CSiTaV (R3m), +1% uniaxial strain along [0001] / PET-MAD-S 1.6 (machine-learned potential) / energy relative to the unstrained cell 1.066 meV/atom / uniaxial stress, positive in tension 2.525 GPa
Al3Nb2Ti3 (P63/mcm) / DFT-PBEsol / lattice constant a 7.785 Å / lattice constant c 5.165 Å / density 5.027 g/cm³ / mean distance to the nearest neighbour 2.650 Å
Ag2AlInTe4 (I-4), +1.6% biaxial strain in the (001) plane / DFT-PBE / volume 33.3 Å³/atom
CLaOSc (R3m) / DFT-PBEsol / energy of formation -1.58 eV/atom
HfO6Pb2Zr (R3m) / SevenNet-0 (machine-learned potential) / elastic constant C44 38.37 GPa
omega-phase titanium, at 2 GPa / GFN1-xTB (tight binding) / volume 18.0 Å³/atom; vs experiment: Ti (P63/mmc) at ambient pressure: volume = 17.66 Å³/atom (diffraction)
AlGaN2 (Pm), +2.4% biaxial strain in the (010) plane, other dimensions held / DFT-PBEsol / mean electron mass 0.22 m_e
palladium ditelluride, two-dimensional crystal, +1% biaxial strain in its plane / DFT-r2SCAN / lowest optical phonon at the zone centre (negative if imaginary) 66.40 cm⁻¹
Fe4Co3Ni (P4/mmm) / PET-OMat-S (machine-learned potential) / lowest optical phonon at the zone centre (negative if imaginary) 106.9 cm⁻¹
theta-alumina, +2% biaxial strain in the (001) plane / HSE06@PBE / calculated smallest direct gap 6.402 eV; vs experiment: unstrained Al2O3 (R-3c): band gap = 9.57 eV (at an unstated temperature, by vacuum ultraviolet spectroscopy)
AlInN2 (R-3m) / GW (G0W0@PBE) / calculated smallest direct gap 3.284 eV; vs experiment: Al0.5In0.5N (alloy, wurtzite, P63mc): optical gap = 2.56 eV (film, sputtered on sapphire, degenerate n-type 10^20-10^21 cm-3, Burstein-Moss shifted)
Ag2H2OSe (Pm), +3% shear strain between [010] and [100] / MACE-MPA-0 (machine-learned potential) / energy relative to the unstrained cell 0.252 meV/atom / shear stress 0.157 GPa
O4TiV (Cmmm), +1.6% biaxial strain in the (100) plane, other dimensions held / DFT-PBEsol / mean distance to the nearest neighbour 1.936 Å / shortest distance from O to its first shell of neighbours 1.933 Å / longest distance from O to its first shell of neighbours 2.036 Å
B4LuNi (Pbam) / DFT-PBE / lattice constant a 5.845 Å / lattice constant b 11.34 Å / lattice constant c 3.359 Å
ReS3SeTi (P3m1), -1% biaxial strain in the (0001) plane / PBE+D3(BJ) / strain normal to the (0001) plane 0.240 %
Ni3B (Pnma), +2.4% uniaxial strain along [010], other dimensions held / DFT-r2SCAN / density of states within about 0.4 eV of the Fermi level 0.856 states/eV per atom / energy relative to the unstrained cell 5.395 meV/atom / uniaxial stress, positive in tension 7.663 GPa
Nb4Se8V (P63/mmc), at 8 GPa / DFT-r2SCAN / density of states within about 0.4 eV of the Fermi level 0.327 states/eV per atom / spin polarisation near the Fermi level 17.47 % / largest spin moment on one atom 1.712 μB
rock-salt lithium chloride (Fm-3m), -1% biaxial strain in the (110) plane / GW (G0W0@PBE) / calculated band gap 9.27 eV; vs experiment: unstrained LiCl (NaCl structure, Fm-3m): band gap = 9.4 eV
Li2O6WZr (P4/m) / DFT-PBEsol (remark: doubtful) / hole mass (harmonic mean over directions) 0.565 m_e
Pt2Si (I4/mmm), -1% biaxial strain in the (001) plane / DFT-PBEsol / density of states within about 0.2 eV of the Fermi level 0.239 states/eV per atom / mean Fermi velocity 11.00 10⁵ m/s / energy relative to the unstrained cell 3.307 meV/atom / mean in-plane stress, positive in tension -3.611 GPa
1T-hafnium disulfide, -3% biaxial strain in the (0001) plane / HSE06@PBE / calculated band gap 1.41 eV; vs experiment: unstrained HfS2 (P-3m1): band gap = 2.0 eV (indirect)
Ge3Si11 (Imm2), at 3 GPa / DFT-PBEsol / lattice constant a 3.836 Å / lattice constant b 3.836 Å / lattice constant c 37.90 Å / density 3.137 g/cm³ / mean distance to the nearest neighbour 2.343 Å / shortest distance from Ge to its first shell of neighbours 2.362 Å
PbSnTe2 (P4/mmm), +2.4% uniaxial strain along [001] / r2SCAN+SOC / calculated band gap 0.00 eV
AgAlCuPt (Pmmm) / optB88-vdW / lowest optical phonon at the zone centre (negative if imaginary) 68.76 cm⁻¹